Calculated properties

With r2SCAN, we obtain for NbAu (P4/mmm) a calculated energy band gap of 0.0 eV.
With PBEsol, we obtain for TiCoNiGa (I-4m2) (at 4 GPa) a calculated energy band gap of 0.0 eV.
Calculations on BaBi2O6 (P-31m) with SCAN0 yield a calculated energy band gap of 3.7 eV. In experiments on it, the band gap is 2.6 eV (powder, 295 K, diffuse reflectance).
With HSE06, we obtain for KSrBiBr6 (P312) a calculated energy band gap of 4.5 eV.
With optB88-vdW, we obtain for BaSrCuO2Se (I4/mmm) (+1.5% biaxial strain in the (001) plane, other dimensions held) a calculated energy band gap of 0.0 eV.
With HISS+SOC, we obtain for In4Al3P6Bi (Cm) a calculated energy band gap of 1.4 eV.
With RS-DDH, we obtain for Ruddlesden-Popper Ba2PbO4 (I4/mmm) a calculated energy band gap of 2.9 eV. Measurements on it find an optical gap of 1.45 eV (from a Tauc plot, at an unstated temperature, by diffuse reflectance, on a powder).
With HSE06, we obtain for ScCd3AlO6 (R3m) (at 8 GPa) a calculated energy band gap of 2.1 eV.
Calculations on Li3HF2 (P-3m1) with MS0 yield a calculated energy band gap of 6.0 eV.
Calculations on B2 CoGa (Pm-3m) (uniaxial strain ε = -1% along [001]) with HSE06 yield a calculated energy band gap of 0.0 eV.
Calculations on Sr3Be3SbAs2H3 (R3) with evGW0@PBEsol yield a calculated energy band gap of 2.4 eV.
With PBEsol+U, we obtain for ZnS (P3m1) (-1% biaxial strain in the (10-10) plane) a calculated energy band gap of 2.3 eV. Measurements on unstrained ZnS (sphalerite, F-43m) find a band gap of 3.6 eV.
Calculations on ordered Zn0.5Cd0.5Te (Pmn2_1) with r2SCAN yield a calculated energy band gap of 1.6 eV.
Calculations on SrSiN2 (I-42d) with r2SCAN yield a calculated energy band gap of 3.8 eV. In experiments on SrSiN2 (P21/c), the optical gap is 4.2 eV (roughly, at an unstated temperature).
Calculations on Mg2CdZnO4 (P4mm) (-1.5% biaxial strain parallel to (001)) with B3LYP yield a calculated energy band gap of 2.2 eV.
Calculations on ZrSe2 (C2/m) with r2SCAN yield a calculated energy band gap of 0.8 eV. In experiments on ZrSe2 (C6 (CdI2 type), P-3m1), the optical gap is 1.2 eV (298 K).
Calculations on ordered In0.75Al0.25As (P3m1) with SCAN0 yield a calculated energy band gap of 1.8 eV.
Calculations on AgCdPO4 (I-4) with GW (G₀W₀@r2SCAN) yield a calculated energy band gap of 3.8 eV.
Calculations on Mg2Hg2TeSe3 (Cm) with r2SCANh yield a calculated energy band gap of 1.2 eV.
With PBEsol, we obtain for orthorhombic CsPbBr3 (uniaxial strain ε = -1.2% along [100]) a calculated energy band gap of 2.7 eV.
Calculations on rhombohedral LaAlO3 (R-3c) with HSE06 yield a calculated energy band gap of 5.3 eV. When it is measured, the band gap is 5.6 eV (perovskite).
Calculations on Ba2NiPt2 (P-3m1) with HSE06 yield a calculated energy band gap of 0.0 eV.
Calculations on Ge4S2SeTe (Cm) with B3LYP yield a calculated energy band gap of 1.0 eV.
With TASK, we obtain for ordered In0.6Al0.4P (I-4m2) (-1% biaxial strain parallel to (001)) a calculated energy band gap of 2.2 eV. Experimentally, In0.6Al0.4P (alloy, P63mc) has a band gap of 2.23 eV (nanostructure, 300 K, photoluminescence).